Crystal, Space group, experiment, Theory, Remark, Highest-frequency Γ mode without LO–TO splitting [cm^-1]
wurtzite CuI, P63mc, "CuI (F-43m): highest zone-centre phonon = 126 cm⁻¹ (300 K, inelastic neutron scattering)", PBEsol, without LO-TO splitting, 154
LiNiBC, P4/nmm, -, PBEsol, without LO-TO splitting, 1236